DFT results

Within DFT (LDA), ZnTe (F-43m) is found to have a ρ of 5.916 g/cc, an average nearest-neighbor distance of 2.601 angstrom, a lattice parameter a of 6.006 angstrom and an avg. NN distance at the Zn site (4 neighbors) of 2.601 angstrom. Experiment gives it a density of 5.51 g/cm³ (300 K) and a = 6.088 Å.
In5AsSb4 (R3m) was studied in DFT-PBEsol, where its ρ equals 5.659 g/cc, its average nearest-neighbor distance equals 2.764 angstrom, its lattice parameter a equals 4.552 angstrom, its unit cell dimension c equals 55.72 angstrom and its avg. NN distance at the In site (4 neighbors) equals 2.788 angstrom.
Within DFT-PBE, AuKBrI (R3m, no. 160) (under 1.5 GPa pressure) is found to have a ρ of 5.626 g/cc, an average nearest-neighbor distance of 2.916 angstrom and an avg. NN distance at the Au site (6 neighbors) of 3.205 angstrom.
rocksalt InN (Fm3̄m, no. 225) (initial space group Pmmn) was studied in DFT-PBE, where its ρ equals 8.198 g/cc, its average nearest-neighbor distance equals 2.354 angstrom, its lattice parameter a equals 4.708 angstrom and its shortest interatomic distance involving In equals 2.354 angstrom. When InN (P63mc) is measured, the density is 6.81 g/cm³ (298 K).
Within DFT-r2SCAN, ZrTa2NbN4 (Cmmm) is found to have a ρ of 11.37 g/cc, an average nearest-neighbor distance of 2.216 angstrom, a shortest center-to-vertex distance in the N coordination polyhedron of 2.208 angstrom and a longest N bond length in the first coordination shell of 2.235 angstrom.
Within DFT-PBE, CsCl-type RuSi (Pm3̄m, no. 221) is found to have a ρ of 8.438 g/cc, an average nearest-neighbor distance of 2.546 angstrom, a lattice parameter a of 2.940 angstrom and a shortest interatomic distance involving Ru of 2.546 angstrom. In experiments on it, the density is 8.5 g/cm³ (β, B2) and a = 2.9 Å (α, CsCl type).
Within DFT-PBE, Sr2ZrSnO6 (P4/mbm) is found to have a ρ of 5.712 g/cc, an average nearest-neighbor distance of 2.193 angstrom, a lattice parameter a of 5.797 angstrom and a unit cell dimension c of 8.323 angstrom.
Within DFT-PBE, ordered Si₀.₃₇₅Ge₀.₆₂₅ (P4̄3m, no. 215) (-0.5% (001) biaxial strain) is found to have a ρ of 4.148 g/cc, an average nearest-neighbor distance of 2.436 angstrom, a shortest center-to-vertex distance in the Si coordination polyhedron of 2.431 angstrom, a longest Si bond length in the first coordination shell of 2.431 angstrom and an ε⊥ (normal to the (001) plane) of 0.343 %.
V₃O₂F₄ (Pmn2₁, no. 31) was studied in DFT-PBE, where its ρ equals 4.137 g/cc, its average nearest-neighbor distance equals 1.974 angstrom, its lattice parameter a equals 9.479 angstrom, its b equals 4.689 angstrom, its unit cell dimension c equals 4.711 angstrom and its avg. NN distance at the V site (6 neighbors) equals 2.045 angstrom.
SrB₆ (Pm3̄m, no. 221) was studied in DFT-PBEsol, where its ρ equals 3.477 g/cc, its average nearest-neighbor distance equals 1.890 angstrom, its lattice parameter a equals 4.176 angstrom and its avg. NN distance at the Sr site (24 neighbors) equals 3.072 angstrom. Measurements on SrB6 (Pm-3m) find a density of 3.44 g/cm³ (cubic, theoretical density) and a = 4.193 Å.
Within DFT-PBEsol, ordered MgS₀.₅Se₀.₅ (R3m, no. 160) is found to have a ρ of 2.729 g/cc, an average nearest-neighbor distance of 2.478 angstrom, a lattice parameter a of 4.092 angstrom, a unit cell dimension c of 20.09 angstrom and an avg. NN distance at the Mg site (4 neighbors) of 2.509 angstrom.
Within DFT-PBEsol, Cs₂FBr (P4/mmm, no. 123) is found to have a ρ of 3.888 g/cc, an average nearest-neighbor distance of 3.389 angstrom, a lattice parameter a of 4.792 angstrom, a unit cell dimension c of 6.784 angstrom and an avg. NN distance at the Cs site (6 neighbors) of 3.390 angstrom.
Within DFT-PBEsol, Zn₂CaPAs (P3m1, no. 156) is found to have a ρ of 4.722 g/cc, an average nearest-neighbor distance of 2.551 angstrom, a lattice parameter a of 4.056 angstrom, a unit cell dimension c of 6.829 angstrom and an avg. NN distance at the Ca site (6 neighbors) of 2.936 angstrom.
Co2ZrTi2 (I4/mmm) was studied in DFT-PBEsol, where its ρ equals 6.519 g/cc, its average nearest-neighbor distance equals 2.459 angstrom, its lattice parameter a equals 3.792 angstrom, its unit cell dimension c equals 10.80 angstrom and its avg. NN distance at the Ti site (5 neighbors) equals 2.401 angstrom.
Within DFT-PBE, MnBaF₄ (Cmc2₁, no. 36) is found to have a ρ of 4.494 g/cc, an average nearest-neighbor distance of 2.197 angstrom, a lattice parameter a of 4.262 angstrom, a b of 15.39 angstrom, a unit cell dimension c of 6.044 angstrom and an avg. NN distance at the Mn site (6 neighbors) of 2.139 angstrom. When MnBaF4 (Cmc21) is measured, the density is 4.59 g/cm³ and a = 4.219, b = 15.098, c = 6.001 Å (245 K, diffraction, on the paper's own axes).
Within DFT-PBEsol, Li₂SbVO₆ (R3̄, no. 148) is found to have a ρ of 4.801 g/cc, an average nearest-neighbor distance of 1.896 angstrom, a lattice parameter a of 5.007 angstrom, a unit cell dimension c of 13.51 angstrom and an avg. NN distance at the V site (6 neighbors) of 1.872 angstrom.